Simulation summary

Q: What does PBE+D3 give for rutile iridium(IV) oxide?
A: The Ir spin magnetic moment m_s is 0.00 μ_B.

Task: estimate the r2SCANh result for Ca4LaO(BO3)3 (lanthanum calcium oxoborate) in Cm.
Answer: calculated band-gap energy 5.82 eV

Q: What does MS2 give for Hg7InS6Cl5 in P-1?
A: The ΔE_f is -0.47 eV/atom.

Q: What does r²SCAN give for cubic nickel monoxide?
A: The V/N is 9.0 Å^3/atom.
As measured, NiO (Fm-3m) has a volume of 9.08 Å³/atom (diffraction).

Task: estimate the AM05 result for c-boron nitride.
Answer: ΔE_f -1.27 eV/atom
Measurements on BN (F-43m) find a formation enthalpy of -266.1 kJ/mol (cubic (c-BN), 298 K).

Q: What does r2SCAN0 give for tetragonal CsPb2Br5 in I4/mcm?
A: The calculated band-gap energy is 4.86 eV.
When CsPb2Br5 (I4/mcm) is measured, the optical gap is 3.26 eV (tetragonal, powder, UV-visible absorption spectroscopy).

Q: What does G₀W₀@r2SCAN give for Ruddlesden-Popper Ba3Zr2S7 in P42/mnm (geometry from r2SCAN plus rVV10 nonlocal correlation)?
A: The calculated E_g (direct) is 1.97 eV.
When it is measured, the band gap is 1.28 eV (single crystal, 295 K, photoluminescence peak).

Task: estimate the r2SCAN0 result for mullite-type Bi2Ga4O9.
Answer: V/N 12.8 Å^3/atom
When Bi2Ga4O9 (Pbam) is measured, the volume is 12.65 Å³/atom (293 K, diffraction).

Q: What does revTPSS give for A15 Mo3Ga?
A: The a-axis length is 4.921 angstrom.
Measurements on it find a = 4.943 Å (β-W type).

Task: estimate the optB86b-vdW result for B2 YRh in Pm-3m.
Answer: V/N 19.7 Å^3/atom
In experiments on it, the volume is 19.77 Å³/atom (diffraction).

Q: What does r²SCAN give for B2 ScRu?
A: The V/N is 16.3 Å^3/atom.
Experimentally, ScRu (Pm-3m) has a volume of 16.43 Å³/atom (diffraction).

Q: What does HSE06 give for YAu2 in I4/mmm?
A: The V/N is 20.9 Å^3/atom.